Compound & Symmetry & System & Functional & Remark & Theoretical band gap [eV] & observed \\
\hline
Al$_2$PAs & P$\bar{4}$m2 & under 4 GPa pressure & HSE12s & - & 1.80 & - \\
VAgLiKTe$_4$ & I$\bar{4}$ & lattice fixed to that of KNaLiVTe$_4$ & r²SCAN & - & 0.00 & - \\
Mg2BN2Br & C2/c & - & HSE06 & - & 4.62 & - \\
LuRbS$_2$ & P6$_3$/mmc & lattice fixed to that of RbScS$_2$ & WC & - & 1.95 & LuRbS2 (R-3m): band gap 4.0 eV (doped, band edge in photoluminescence excitation) \\
MgCd2SeSTe & Cm & +3% biaxial strain in the (001) plane, other dimensions held & HSE06 & - & 1.80 & - \\
Cu2InGaTe4 & I-4 & at 8 GPa & HSE06 & - & 1.66 & Cu2InGaTe4 (alloy, I-42d): band gap 1.27 eV (film, optical absorption) \\
NbVC$_2$ & P$\bar{6}$m2 & - & HSE06 & - & 0.00 & - \\
Cu2SnTe3 & Imm2 & +1.6% biaxial strain in the (001) plane & HSE06 & doubtful & 0.23 & - \\
SnBr$_2$ & C2/m & under 8 GPa pressure & sX-LDA & - & 1.22 & SnBr2 (Pnma) at ambient pressure: band gap 3.4 eV (powder, 300 K, diffuse reflectance) \\
Ba$_2$CN$_2$F$_2$ & P$\bar{3}$m1 & - & PBEsol & - & 3.59 & - \\
HfGeO$_4$ & Cmmm & - & evGW0@r2SCAN & - & 3.90 & - \\
BiMgCaCl & R$\bar{3}$m & - & HSE06+D3 & - & 1.94 & - \\
SnHgCuNaSe$_4$ & I$\bar{4}$ & -2.4% equibiaxial strain in (110) & HSE06 & - & 0.98 & - \\
Au$_2$RbCs$_3$Sb$_2$ & Pm & - & revM11 & - & 5.37 & - \\
Ni$_2$ScSi$_2$ & I4/mmm & lattice fixed to that of EuNi$_2$Si$_2$ & HSE12s & - & 0.00 & - \\
GaIn$_4$As$_3$Sb$_2$ & R3m & under 6 GPa pressure & HSE06 & - & 0.00 & - \\
InHfSc$_2$ & P4/mmm & - & LAK & - & 0.00 & - \\
Ru$_2$W$_2$V$_3$Ta$_5$ & I4mm & - & r²SCAN & - & 0.00 & - \\
InGaAl2N3Sb & No. 6 & keeping the InGaAl2N3As lattice & HSE06 & - & 0.00 & - \\
NbBiO$_4$ & Cmc2$_1$ & uniaxial strain ε = +1.5% along [010] & HSE06 & - & 3.71 & NbBiO4 (Pnna): optical gap 3.08 eV (at an unstated temperature, by diffuse reflectance, on a polycrystal) \\
W$_4$S$_5$Se$_3$ & Pm & - & HSE06 & - & 0.00 & - \\
Ru$_2$ZrHfP$_2$ & P$\bar{4}$m2 & - & r²SCAN & - & 0.00 & - \\
Sb$_2$S$_2$Se & R$\bar{3}$m & - & r2SCAN+rVV10 & - & 0.64 & Sb2S2Se (alloy, Pnma): band gap 1.42 eV (film, optical transmission) \\
NiRhW$_2$ & Pmm2 & - & HISS & - & 0.00 & - \\
Au2KPSe4 & I222 & pressurized to 3 GPa & GW (G₀W₀@r2SCAN) & - & 1.38 & - \\
HfTiCu4In2 & P4/mmm & - & HSEsol & - & 0.00 & - \\
Al$_2$GaGe & R3m & - & HSE06 & - & 0.00 & - \\
AgBaSi$_2$P$_3$ & P2$_1$/m & - & LDA & - & 0.86 & - \\
Y3LuO & Pm-3m & - & HSEsol & - & 0.00 & - \\
Sn$_5$CaTe$_6$ & C2/m & - & HSE06 & - & 0.62 & - \\
Ge$_3$SiO$_8$ & R$\bar{3}$ & - & M06-2X & - & 8.07 & - \\
MgHfB$_4$ & P6/mmm & 2/2 superlattice & r²SCAN & - & 0.00 & - \\